Calculations on a 4H-SiC crystal grown at 2175 °C (anion share 1) with Al incorporated at 10^20 cm⁻³ with our DFT code (r2SCAN) yield a log10 of the holes per cm³ of 19.40, an acceptor level of 0.160 eV, a log10 of the compensating charge per cm³ of 15.14 and a supersaturation of -0.661 eV.

With r2SCAN+rVV10, we obtain for orthorhombic Sr2ZrO4(010) surface (Cmce) a surface energy of 0.96 J/m².

With r²SCAN, we obtain for tetragonal Ba2YO3F (P4/nmm) a theoretical band gap of 3.87 eV.

With VASP (PBEsol with hybrid band edges), we obtain for aluminum-doped 4H-SiC with a doping concentration of 10^18.4 cm⁻³, annealed at 1200 °C after growth at 1700 °C, an anion share of 1 and a hydrogen pressure of 10^−1 bar (remark: hydrogen from H2 or its compound with the anion, whichever gives it the lower chemical potential) a log10 of the holes per cm³ of 16.17, a log10 of the compensating charge per cm³ of 14.01 and a supersaturation of -0.869 eV.

Calculations on tetragonal AcUO4 (P4/mmm) with r²SCAN (remark: the magnetic order is undecided) yield a largest atomic moment of 0.99 μB, a magnetisation of 0.13 T, a size of the spin polarisation at Fermi level of 100 % and a lead of parallel spins over the best other order of 0.0 meV per magnetic atom.

With r2SCAN+rVV10, we obtain for the (101) surface of Ni2B (I4/mcm) (no spin) a work function of 4.97 eV.

Calculations on RaBaPd2P2 (P21) with r²SCAN yield a net magnetic moment of 0.00 μB per atom.

Calculations on orthorhombic LaTi2Rh (Cmcm) with r²SCAN yield a volume of 21.5 Å³ per atom.

With DD-RSH-CAM with spin-orbit coupling, we obtain for Zn4S3 (P-43m) a theoretical band gap of 1.34 eV.

Calculations on MoSe2: monolayer MoSe2 with 1 F, 2 Mo, 1 O and 2 H added, structure 844bbc with our DFT code (PBEsol) yield an energy from the start of 0.06 eV.

Calculations on trigonal magnesium monoiodide (P-3m1) with r2SCAN+rVV10 yield a formation energy of -0.69 eV per atom.

Calculations on orthorhombic Cu5Ga (Pmmn) with r²SCAN yield a volume of 11.9 Å³ per atom.

Calculations on BaPt2 (P6/mmm) with r2SCAN+rVV10 yield a volume of 25.4 Å³ per atom.

Calculations on cubic protactinium nitride(100) surface (Fm-3m) with GGA-PBE yield a surface energy of 1.74 J/m².

With r2SCAN+rVV10, we obtain for the (0001) surface of LiMgI3 (P-31m) an ionization potential of 5.99 eV.

With VASP (PBEsol with hybrid band edges), we obtain for Be/Sb co-doped GaAs (Be: 10^19.12 cm⁻³, Sb: 10^20.3 cm⁻³, growth temperature: 1000 °C, anion share: 0.38) (remark: in holes, at the solubility limit) a log10 of the doping limit per cm³ of 20.12.

Calculations on cubic ordered Hg0.75Cd0.25Te(210) surface (P-43m) with GGA-PBE yield a surface energy of 0.13 J/m².

With our DFT code (r2SCAN), we obtain for MoS2 with 30% WS2, doped with 10^20.7 cm⁻³ Ta, grown at 800 °C with anion share 0.75 and 10^−4 bar of hydrogen, annealed at 675 °C (remark: hydrogen from H2 or its compound with the anion, whichever gives it the lower chemical potential; in holes, at the solubility limit) a log10 of the doping limit per cm³ of 20.66.

With r2SCAN+rVV10, we obtain for hexagonal BaGaSi(11-20) surface (P-6m2) a surface energy of 0.92 J/m².

With vdW-DF3-opt2, we obtain for rhombohedral La2PCl2 (R-3m) a density of 4.44 g/cm³, an energy above competing phases of 3 meV/atom and a states at Fermi level of 0.34 per eV per atom.

With r2SCAN+rVV10, we obtain for tetragonal Pa3Bi (I4/mmm) a volume of 24.9 Å³ per atom.

Calculations on orthorhombic thallium(III) phosphate(021) surface (Pnma) with r²SCAN yield a semilocal ionisation energy of 7.79 eV and a semilocal electron affinity of 6.04 eV.

With r²SCAN, we obtain for orthorhombic bismuth tungstate (Aea2) a volume of 13.9 Å³ per atom. Experimentally, Bi2WO6 (Pca21) has a volume of 13.53 Å³/atom (296 K, diffraction).

With r2SCAN+rVV10, we obtain for tetragonal Ca2CdN2 (I4/mmm) a bulk modulus of 86 GPa, a shear modulus of 48 GPa and a Young's modulus of 121 GPa.

Calculations on silicon–germanium with 35% germanium content, grown at 700 °C and doped with gallium to 10^20 atoms/cm³ with VASP (PBEsol with hybrid band edges) (remark: in holes, at the solubility limit) yield a log10 of the doping limit per cm³ of 19.61.

With r²SCAN, we obtain for trigonal InGaTeO6 (P312) a volume of 11.4 Å³ per atom.

With r²SCAN, we obtain for MnP-type iron monophosphide a formation energy of -0.45 eV per atom. Measurements on it find a formation enthalpy of -28 kcal/mol, or -0.607 eV/atom (298 K).

With r²SCAN, we obtain for orthorhombic LiCl·H2O (Pmma) a density of 1.80 g/cm³, an energy above competing phases of 6 meV/atom and a cohesive energy of 3.55 eV/atom. As measured, LiCl(H2O) (tetragonal) has a density of 1.78 g/cm³.

With r²SCAN, we obtain for KLuO2 (R-3m) an electronic permittivity by r2SCAN of 3.43.

With DD-r2SCANH, we obtain for monoclinic calcium metavanadate (C2/m) an excess of the least direct gap over the band gap by DD-r2SCANH of 0.04 eV.

Calculations on CeTh2O6 (Immm) with HSE yield a theoretical band gap of 3.53 eV.

With GGA-PBEsol, we obtain for tetragonal Ca2AsBr (I4_1/amd) a net magnetic moment of 0.00 μB per atom.